Simulation summary

According to mTASK, AlCsO₈Se₂ (P-3m1, No. 164) (under an applied pressure of 8 GPa) has a mean electron mass of 0.59 electron masses.
At the optB88-vdW level, SnMo2Se4Te2 (Cm) shows a density of states within about 0.2 eV of the Fermi level of 0.331 states/eV per atom.
At the PET-OMAD-S (machine-learned potential) level, KB6 (Pm-3m) shows a volume of 10.6 Å³ per atom.
According to SevenNet-0 (machine-learned potential), Mg4Pb3S6Se (R3m) has an energy of formation of -0.95 eV per atom.
At the BEEF-vdW level, Co₃CuO (Pm-3m, No. 221) shows an energy of formation of -0.01 eV per atom.
According to GGA-PBEsol, Cu₂HgSe₂SiTe₂ (Ama2, No. 40) has a calculated band gap of 0.00 eV.
At the MACE-MPA-0 (machine-learned potential) level, ordered Mo₀.₅W₀.₅AlCo₂ (Amm2, No. 38) shows a volume of 12.5 Å³ per atom.
At the r²SCAN level, RuTa₅ (C2/m, No. 12) (biaxially strained by -1.5% in the (001) plane) shows a longest distance from Ta to its first shell of neighbours of 3.363 Å and a strain normal to the (001) plane of 1.515 %.
At the GGA-PBEsol level, orthorhombic perovskite MoO₃Sr (Imma, No. 74) (biaxially strained by +1.6% in the (001) plane) shows a calculated band gap of 0.00 eV.
At the HSE level, As₂BaO₈Ti (P-3, No. 147) shows a lattice constant a of 5.141 Å, a lattice constant c of 7.704 Å, a density of 4.360 g/cm³, a mean distance to the nearest neighbour of 1.813 Å, a shortest distance from O to its first shell of neighbours of 1.662 Å and a longest distance from O to its first shell of neighbours of 1.934 Å.
At the BLYP level, AlBGaP₃ (Imm2, No. 44) (constrained to the InAlBP₃ lattice) shows a hole mass (harmonic mean over directions) of 0.274 m_e.
According to N12-SX, cubic double perovskite Ba₂BiO₆Ta (under an applied pressure of 5 GPa) has a calculated band gap of 3.80 eV. Experimentally, Ba2BiO6Ta (R-3) has a band gap of 3.2 eV (film, 40 nm, optical absorption).
According to HSE06+D3, CH6N4O4 (P21/c) has a calculated smallest direct gap of 3.705 eV.
According to MACE-MPA-0 (machine-learned potential), K₆OSe₂ (P-3m1, No. 164) has an elastic constant C44 of 13.11 GPa, a Poisson's ratio (Hill average) of 0.237, a longitudinal speed of sound in a polycrystal of 3.696 km/s, a transverse speed of sound in a polycrystal of 2.169 km/s and an elastic Debye temperature of 231.8 K.
At the HSE level, As₃Ga₅NP (Cm, No. 8) (under an applied pressure of 6 GPa) shows a calculated band gap of 0.92 eV.
According to r²SCAN, PuCo2Si2 (Fmmm) has a density of states within about 0.4 eV of the Fermi level of 0.731 states/eV per atom, a spin polarisation near the Fermi level of -3.86 % and a largest spin moment on one atom of 4.913 μB.
At the HSE level, ordered Mg₀.₅Cd₀.₅BeTe₂ (P3m1, No. 156) shows a lattice constant a of 4.244 Å, a lattice constant c of 14.40 Å, a density of 4.918 g/cm³ and a mean distance to the nearest neighbour of 2.570 Å.
According to GGA-PBEsol, CdMgSe₃Zn (P6₃mc, No. 186) has a volume of 25.5 Å³ per atom.
According to SCAN+rVV10, CsCl-type RuTi (uniaxial strain ∥ [111]: -1%) has a volume of 14.2 Å³ per atom. In the lab, unstrained RuTi (Pm-3m) shows a volume of 14.47 Å³/atom (diffraction).
According to r²SCAN, Co3Ni2Cu2 (R3m) (at 6 GPa) has a volume of 10.6 Å³ per atom.
At the GGA-PBEsol level, SnHg2ZnTe4 (R3m) (remark: doubtful: the gap is so narrow that the bands may be inverted) shows a mean electron mass of 0.09 electron masses.
At the vdW-DF-cx level, CdCoF5 (Immm) (+1.2% shear strain between [010] and [001]) shows a net moment of 0.50 μB per atom.
According to HSE, CuLa₂O₂PdSb₂ (P-4m2, No. 115) (remark: doubtful: it includes the strain energy of another functional's geometry) has an energy of formation of -1.89 eV per atom.
According to rSCAN, NiPd₂Si₈Ti₅ (Pm, No. 6) has a density of states within about 0.4 eV of the Fermi level of 0.427 states/eV per atom.
At the GGA-PBEsol level, CuHfSi (Pnma, No. 62) shows an energy of formation of -0.67 eV per atom.
At the GGA-PBEsol level, Nb8Fe (I4/mmm) shows a density of states within about 0.2 eV of the Fermi level of 0.941 states/eV per atom.
According to GGA-PBEsol, O₈PbS₂Zn (P-3, No. 147) has a mean electron mass of 0.79 electron masses.
According to r²SCAN, GaIn₂S (Cmcm, No. 63) (biaxially strained by -3% in the (010) plane) has a density of states within about 0.2 eV of the Fermi level of 0.315 states/eV per atom and a mean in-plane stress, positive in tension of -2.408 GPa.
At the HSE level, AlCuO₂ (R3m, No. 160) shows a calculated band gap of 0.00 eV.
At the rev-vdW-DF2 level, Sn3S2Te4 (P3m1) shows a density of states within about 0.2 eV of the Fermi level of 0.477 states/eV per atom.
According to WC, HfSiTe (P4/nmm) (on the lattice of HfSiSe) has a calculated band gap of 0.00 eV.
According to GGA-PBEsol, BCo (P-6m2, No. 187) has a density of states within about 0.2 eV of the Fermi level of 0.410 states/eV per atom and a mean Fermi velocity of 2.273 10⁵ m/s.